{"formula": "ordered WS1.5Se0.5", "case": "freestanding sheet", "xc": "GGA-PBE", "computed band gap [eV]": 1.8}
{"formula": "ordered In0.625Al0.375P", "sg": "R3m, No. 160", "case": "R3m order with 12% unlike pairs", "xc": "GFN1-xTB (tight binding)", "energy relative to the R3m order with 25% unlike pairs [meV/atom]": 49.11}
{"formula": "VPd3Ni2SiGe2", "sg": "Pm, No. 6", "case": "+2.4% biaxial strain in the (001) plane", "xc": "GGA-PBEsol", "longest distance from Pd to its first shell of neighbours [Å]": 3.133, "strain normal to the (001) plane [%]": -3.867}
{"formula": "Sr2H2ClBr", "sg": "P4mm, No. 99", "xc": "GGA-PBEsol", "lattice constant a [Å]": 4.112, "lattice constant c [Å]": 7.076, "density [g/cm³]": 4.060, "mean distance to the nearest neighbour [Å]": 2.678, "shortest distance from H to its first shell of neighbours [Å]": 2.459, "longest distance from H to its first shell of neighbours [Å]": 2.484}
{"formula": "WSTe", "sg": "R3m, No. 160", "case": "+1.5% shear strain between [0001] and [1-100]", "xc": "LDA (VWN)", "computed band gap [eV]": 0.5}
{"formula": "Cs3AlO3", "sg": "P21/c, No. 14", "case": "+1.5% shear strain between [100] and [010]", "xc": "GGA-PBEsol", "mean electron mass [m_e]": 0.41}
{"formula": "YSc2N3", "sg": "I4/mmm, No. 139", "xc": "GGA-PBE", "elastic constant C44 [GPa]": 142.4, "Poisson's ratio (Hill average)": 0.195, "longitudinal speed of sound in a polycrystal [km/s]": 8.633, "transverse speed of sound in a polycrystal [km/s]": 5.316, "elastic Debye temperature [K]": 748.5}
{"formula": "WTa6", "sg": "Fmmm, No. 69", "xc": "r²SCAN+rVV10", "volume [Å³/atom]": 18}
{"formula": "Cs4GaVAs4", "sg": "I222, No. 23", "case": "-2.4% biaxial strain in the (010) plane", "xc": "DFT-LDA", "computed band gap [eV]": 0.0}
{"formula": "Hf2S", "sg": "P63/mmc", "case": "+1% biaxial strain in the (11-20) plane", "xc": "GGA-PBE", "volume [Å³/atom]": 20}
{"formula": "rock-salt KCl", "sg": "Fm-3m", "case": "at 8 GPa", "xc": "HSE06 hybrid DFT", "computed band gap [eV]": 7.4, "experiment": "KCl (Fm-3m) at ambient pressure: band gap = 8.4 eV (direct)"}
{"formula": "CuAu-ordered Ga0.5Al0.5N", "xc": "DFT-LDA", "volume [Å³/atom]": 11}
{"formula": "wurtzite LiCl", "xc": "GGA-PBE", "mean electron mass [m_e]": 0.52}
{"formula": "zinc-blende BeS", "sg": "F-43m", "xc": "GGA-PBE", "density [g/cm³]": 2.355, "mean distance to the nearest neighbour [Å]": 2.111, "lattice constant a [Å]": 4.875, "mean distance from the Be site to its 4 nearest neighbours [Å]": 2.111, "experiment": "density = 2.36 g/cm³ (cubic, 298 K), a = 4.89 Å (zincblende, 298 K)"}
{"formula": "MnFeF4", "sg": "Cmmm", "xc": "MACE-MPA-0 (machine-learned potential)", "lowest optical phonon at the zone centre (negative if imaginary) [cm⁻¹]": 87.48}
{"formula": "Ca2CrReO6", "sg": "Fm-3m, No. 225", "xc": "PBE+U", "remark": "doubtful", "density of states within about 0.2 eV of the Fermi level [states/eV per atom]": 0.242, "spin polarisation near the Fermi level [%]": -100, "largest spin moment on one atom [μB]": 2.670}
{"formula": "ZnSnO3", "sg": "R32, No. 155", "case": "at 5 GPa", "xc": "r²SCANh", "computed band gap [eV]": 2.8, "experiment": "ZnSnO3 (R-3) at ambient pressure: band gap = 3.7 eV (powder, optical absorption)"}
{"formula": "Nb3MoRu5Co3", "sg": "Pmm2", "case": "+2% uniaxial strain along [001]", "xc": "revTPSS", "computed band gap [eV]": 0.0}
{"formula": "ZrSi5Ge5C", "sg": "Cm, No. 8", "xc": "LAK", "remark": "doubtful: it includes the strain energy of another functional's geometry", "energy of formation [eV/atom]": 0.1}
{"formula": "ordered Hf0.5Zr0.5O2", "sg": "P-4m2, No. 115", "xc": "r2SCAN meta-GGA", "energy of formation [eV/atom]": -3.8}
{"formula": "NiO", "case": "freestanding sheet, -1.6% uniaxial strain in its plane, at right angles to a shortest lattice vector", "xc": "CHGNet 0.3.0 (machine-learned potential)", "energy relative to the unstrained cell [meV/atom]": 1.410, "uniaxial stress, positive in tension [N/m]": -0.797}
{"formula": "SnGe", "sg": "Pmma", "case": "+2.25% shear strain between [100] and [010]", "xc": "PBE+D3", "lowest optical phonon at the zone centre (negative if imaginary) [cm⁻¹]": 48.16}
{"formula": "alpha-HgI2", "case": "-1.2% biaxial strain in the (001) plane", "xc": "PBE+D3(BJ)", "energy relative to the unstrained cell [meV/atom]": 0.753, "mean in-plane stress, positive in tension [GPa]": -0.257}
{"formula": "NbW2Mo", "sg": "Pm, No. 6", "xc": "r2SCAN meta-GGA", "density of states within about 0.2 eV of the Fermi level [states/eV per atom]": 0.390, "mean Fermi velocity [10⁵ m/s]": 7.786}
{"formula": "hcp Sn", "sg": "P63/mmc", "xc": "r2SCAN meta-GGA", "density of states within about 0.2 eV of the Fermi level [states/eV per atom]": 0.487}
{"formula": "BaSrTa2O6", "sg": "Amm2, No. 38", "case": "on the lattice of BaSrRu2O6", "xc": "GGA-PBE", "remark": "doubtful", "density of states at the Fermi level [states/eV per atom]": 0.302}
{"formula": "ScSbSTe2", "sg": "R3m, No. 160", "xc": "PBE+D3(BJ)", "bulk modulus [GPa]": 36}
{"formula": "BiSc2F9", "sg": "Cmmm, No. 65", "case": "on the lattice of YSc2F9", "xc": "GGA-PBEsol", "remark": "without LO-TO splitting", "top optical phonon [cm-1]": 648}
{"formula": "Sc3InAlN5", "sg": "Imm2, No. 44", "case": "+1.5% biaxial strain in the (001) plane", "xc": "GGA-PBE", "energy relative to the unstrained cell [meV/atom]": 6.539, "mean in-plane stress, positive in tension [GPa]": 6.270}
{"formula": "CrN", "sg": "I4/mmm, No. 139", "xc": "PET-OMat-S (machine-learned potential)", "shear modulus (Hill average) [GPa]": 135.2, "Young's modulus (Hill average) [GPa]": 330.2, "Poisson's ratio (Hill average)": 0.221, "longitudinal speed of sound in a polycrystal [km/s]": 7.784, "transverse speed of sound in a polycrystal [km/s]": 4.658, "elastic Debye temperature [K]": 743.4, "experiment": "CrN (Fm-3m): Young's modulus = 400 GPa (298 K), Poisson's ratio = 0.22 (film)"}
{"formula": "InCrBr3", "sg": "P21/c", "xc": "DFT-LDA", "net moment [μB/atom]": 0.8}
{"formula": "NbMo", "sg": "Pm-3m, No. 221", "xc": "AM05", "bulk modulus [GPa]": 234}